Simulation summary

DFT (r2SCAN) run on AgIn3As2S2 in P-4m2 (remark: without LO-TO splitting) finished: ω_max(Γ) = 288 cm-1
DFT-PBEsol run on trigonal BaSi2 in No. 164, +2.4% uniaxial strain along [0001], other dimensions held (remark: without LO-TO splitting) finished: ω_max(Γ) = 407 cm-1; vs measured: BaSi2 (orthorhombic, Pnma): highest zone-centre phonon 486 cm⁻¹ (film, Raman microscopy)
DFT-PBEsol run on ilmenite-type ZnSiO3 in R-3 (remark: without LO-TO splitting) finished: ω_max(Γ) = 767 cm-1
rev-vdW-DF2 run on gamma-InSe (remark: without LO-TO splitting) finished: ω_max(Γ) = 217 cm-1; vs measured: highest zone-centre phonon 227 cm⁻¹ (gamma (layered), Raman)
DFT (r2SCAN) run on ordered MnCd0.5Hg0.5S1.5Se0.5 in No. 6, on the lattice of Zn2CdHgS3Se (remark: without LO-TO splitting) finished: ω_max(Γ) = 321 cm-1
DFT (r2SCAN) run on ordered Ga0.2Al0.8As0.2Sb0.8 in No. 160, -3% biaxial strain in the (0001) plane (remark: without LO-TO splitting) finished: ω_max(Γ) = 372 cm-1
DFT-PBEsol run on TaB in No. 63 (remark: without LO-TO splitting) finished: ω_max(Γ) = 613 cm-1
DFT-PBEsol run on SrTaP2O8 in No. 12, -1% biaxial strain in the (001) plane (remark: without LO-TO splitting) finished: ω_max(Γ) = 1175 cm-1